Simulation summary

Ag2 Al1 In1 Se4 (#82)
functional: HSE
calculated band gap: 1.61 eV

Li2Al2SiO6 (Cc)
functional: HSE
calculated band gap: 6.40 eV

La1 O6 Sb1 Ti1 (#149)
functional: HSEsol
calculated band gap: 4.78 eV

CrI2Cl (C2/m)
functional: HSE
calculated band gap: 1.81 eV

Ag1 In1 Se4 Sn1 (#82)
functional: HSE
calculated band gap: 1.56 eV
observed: Ag1 In1 Se4 Sn1 (tetragonal): band gap 0.94 eV

Cs1 Na1 Te1 (#129)
functional: HSE
calculated band gap: 2.81 eV

O16 P3 Sb1 Y4 (#1), spin-paired calculation
functional: r²SCAN
calculated band gap: 4.13 eV

Ag16Mg7SnGe8O32 (I-4)
functional: HSE
calculated band gap: 0.68 eV

Ca1 O6 Sn1 Ti2 (#31)
functional: HSE
calculated band gap: 2.07 eV

Ag3 B5 O9 (#19)
functional: HSE
calculated band gap: 3.25 eV

Au2 Gd1 (#139)
functional: r²SCAN
calculated band gap: 0.00 eV

fcc Ag
functional: r²SCAN
calculated band gap: 0.00 eV
observed: band gap 0 eV (a metal, no gap)

LiBa7W8O32 (I-4)
functional: B3LYP
calculated band gap: 0.00 eV

K2SO3 (P-3m1)
functional: HSE
calculated band gap: 6.38 eV

Cu2 Ga1 Te3 (#44)
functional: r2SCAN+rVV10
calculated band gap: 0.00 eV

O24 Pt1 Sn11 (#47)
functional: HSE
calculated band gap: 2.57 eV

Ca1 Cr1 In1 Se4 (#74)
functional: HSE
calculated band gap: 1.79 eV

NaSn4Se5 (I4/m)
functional: r2SCAN+rVV10
calculated band gap: 0.00 eV

Cu1 La1 S2 (#14)
functional: HSE
calculated band gap: 2.19 eV

O27 Sc1 Sr26 (#225)
functional: r²SCAN
calculated band gap: 0.00 eV

BaGa2O4 (P21)
functional: HSE
calculated band gap: 4.95 eV

Si1 Sn1 V6 (#200)
functional: r²SCAN
calculated band gap: 0.00 eV

Nb2 Ta5 (#139)
functional: r²SCAN
calculated band gap: 0.00 eV

Gd3 O6 Y1 (#206)
functional: HSE
calculated band gap: 5.31 eV

Au2 Bi1 Sb3 (#148)
functional: r2SCAN+rVV10
calculated band gap: 0.00 eV

1T-TiTe2 (P-3m1)
functional: r²SCAN
calculated band gap: 0.00 eV
observed: band gap 0 eV (metallic, no gap)

Ga2 Si1 Te1 (#122)
functional: an optimally tuned hybrid with spin-orbit coupling
calculated band gap: 1.24 eV

Cu2 S1 Se2 Sn1 (#9)
functional: HSE
calculated band gap: 0.35 eV

Cd1 I3 Tl1 (#62)
functional: HSE
calculated band gap: 3.01 eV

hexagonal perovskite Ba5Nb4O15, spin-paired calculation
functional: r²SCAN
calculated band gap: 3.21 eV
observed: Ba5Nb4O15 (P-3m1): band gap 3.59 eV (powder, UV-vis diffuse reflectance)

Ag1 Cd1 Cu1 S4 Si1 (#82)
functional: HSE06+D3
calculated band gap: 2.28 eV

Sr2Nb2O7 (Cmc21)
functional: G0W0 with spin-orbit coupling
calculated band gap: 4.58 eV
observed: band gap 3.9 eV (layered perovskite)